Calculated properties

RhLaS3 (Cmcm) by r²SCAN -> atomic volume 19.5 A^3/atom
alpha-TiO (C2/m) by r²SCAN+rVV10 -> atomic volume 10.6 A^3/atom [experiment: volume 10.80 Å³/atom (diffraction)]
Li2ZnMo2N4 (R3m) by GGA-PBEsol -> atomic volume 9.5 A^3/atom
TaAgO3 (P-1) by r²SCAN -> atomic volume 14.3 A^3/atom [experiment: TaAgO3 (R3c): volume 12.10 Å³/atom (diffraction)]
IrReP (F-43m) by GGA-PBEsol -> atomic volume 14.4 A^3/atom
RbBH4 (Pnma) by r²SCAN -> atomic volume 13.8 A^3/atom
CsBiTe (P4/nmm) by r²SCAN+rVV10 -> atomic volume 41.6 A^3/atom
RhTeCl (C2/m) by r²SCAN+rVV10 -> atomic volume 23.9 A^3/atom
Zr2TiSb (I-4) by r²SCAN -> atomic volume 21.8 A^3/atom
In2BF5 (P-1) by r²SCAN -> atomic volume 16.9 A^3/atom
Ga4Ir4Sr3 (I-43m) by GGA-PBEsol -> atomic volume 20.9 A^3/atom
Pt2Li3H3 (I4/mmm) by r²SCAN -> atomic volume 9.9 A^3/atom
Sn2NaKI6 (R3) by r²SCAN -> atomic volume 43.3 A^3/atom
Zn2CsSb2 (I4/mmm) by r²SCAN+rVV10 -> atomic volume 29.6 A^3/atom
1T-ZrTe2 (P-3m1) by r²SCAN+rVV10 -> atomic volume 30.9 A^3/atom
MnGeTe2 (I41/amd) by r²SCAN+rVV10 -> atomic volume 25.2 A^3/atom
ZnCuTeI (I212121) by HSE -> atomic volume 29.1 A^3/atom
NiCeP (P63/mmc) by r²SCAN -> atomic volume 18.0 A^3/atom
Lu4B6O15 (R3) by r²SCAN -> atomic volume 13.9 A^3/atom
LuAl2GeSi (P3m1) by r²SCAN -> atomic volume 19.6 A^3/atom
BPS4 (I222) by rev-vdW-DF2 -> atomic volume 21.5 A^3/atom [experiment: volume 22.15 Å³/atom (diffraction)]
PtMn3Ti2C (P4/mmm) by r²SCAN -> atomic volume 13.5 A^3/atom
Pb2TlSb (P4/nmm) by r²SCAN -> atomic volume 30.9 A^3/atom
CuLa2CsSe4 (Cmcm) by r²SCAN -> atomic volume 30.5 A^3/atom [experiment: volume 29.83 Å³/atom (diffraction)]
K2Nb4O11 (R3c) by r²SCAN -> atomic volume 12.4 A^3/atom
ReThSi3 (I4mm) by r²SCAN+rVV10 -> atomic volume 18.3 A^3/atom
Nb2SrO6 (P21) by r²SCAN -> atomic volume 13.8 A^3/atom [experiment: Nb2SrO6 (P21/c): volume 13.18 Å³/atom (diffraction)]
CaZnSi2 (Cmcm) by vdW-DF-cx -> atomic volume 18.5 A^3/atom
ZnAuY (Pnma) by GGA-PBEsol -> atomic volume 19.7 A^3/atom
Bi2NaH2I (P-3m1) by r²SCAN -> atomic volume 28.5 A^3/atom
NiV2 (I4/mcm) by r²SCAN -> atomic volume 12.7 A^3/atom
CoBaKF6 (F-43m) by r²SCAN+U -> atomic volume 14.3 A^3/atom